DFT results

cubic CdTe, at 6 gigapascals | PBEsol | volume per atom 30.6 Å³/atom [observed: CdTe (F-43m) at ambient pressure: volume 34.01 Å³/atom (diffraction)]